DFT results

According to optB86b-vdW, a sheet of InGa₂Al₃Te₆ (remark: doubtful) has an EA of 3.5 eV.
At the optB88-vdW level, the (110) tetragonal WMoSi₄ surface (P4/mmm) (4.5 Å film) shows a work function of 4.6 eV.
According to PBEsol, the (112̄0) rhombohedral GeSiCSn surface (R3m) (3.8 Å film) (remark: doubtful: it includes the strain energy of another functional's geometry) has a specific surface energy of 0.9 J m-2.
At the PBEsol level, a neutral scandium-site vacancy (V_{Sc}) (site 1 of 2) in rhombohedral Sc₃AlN₄ (R3̄m) (32-atom cell) (remark: doubtful: the moment doesn't fit the electron count, so bands are partly filled on this k-mesh) shows a cell spin magnetic moment of 1.132 Bohr magnetons and a largest local magnetic moment (spin contribution) of 0.140 Bohr magnetons.
According to PBE, Fe substituting for Pd in LiPd2Sn (Fm-3m) (1 in 16) has an electronic density of states near the Fermi level (within about 0.4 eV) of 0.433 states/eV per atom, a spin polarisation in the vicinity of the Fermi level of -6.00 %, a cell spin magnetic moment of 1.878 Bohr magnetons and a largest local magnetic moment (spin contribution) of 2.136 Bohr magnetons.
At the PBE level, ZrPdNi2Si4 (Pm) shows an electronic density of states near the Fermi level (within about 0.4 eV) of 0.422 states/eV per atom.
At the LDA level, Sb substituting for Mo in NbMoCN (P3m1) (25% Sb) shows an electronic density of states near the Fermi level (within about 0.4 eV) of 0.439 states/eV per atom.
At the TPSS level, orthorhombic W₃Mo₃B₂P₂ (Amm2) (remark: doubtful: it includes the strain energy of another functional's geometry) shows a formation energy of -0.3 eV atom⁻¹.
According to PBE, orthorhombic YSc₂In₂N₅ (Imm2) has a theoretical Eg (direct) of 1.291 eV.
According to TPSS, the (100) tetragonal TiBrCl surface (P4/nmm) (11.5 Å film) has an EA of 3.6 eV.
When Ni (Fm-3m) is measured, the volume is 10.94 Å³/atom (293 K, diffraction). At the PBEsol level, Ni shows an atomic volume of 10 Å^3/atom.
Experimentally, bulk Li2O (Fm-3m) has an optical gap of 6.6 eV (optical absorption). According to HSE06@PBE, the (111) antifluorite Li₂O surface (15.9 Å film) has a theoretical band gap Eg of 4.3 eV.
At the PBE level, hafnium on the titanium site (Hf_{Ti}) (site 2 of 2) in monoclinic ZrTi₃Si₈ (Cm) (1 in 6) shows an electronic density of states near the Fermi level (within about 0.4 eV) of 0.278 states/eV per atom.
According to r2SCAN, niobium on the vanadium site (Nb_{V}) in Pt2Mo-type VNi₂ (under -0.5% of biaxial strain in the (100) plane, 20% Nb) has an electronic density of states near the Fermi level (within about 0.4 eV) of 0.814 states/eV per atom.
At the r²SCAN+rVV10 level, a sheet of rhombohedral BiSbSeTe₂ (R3m) (2 layers) (remark: doubtful) shows an ionization potential (IP) of 5.6 eV.
At the PBEsol level, Cu8O2SeS (F-43m) shows an average electron effective mass of 0.24 m₀.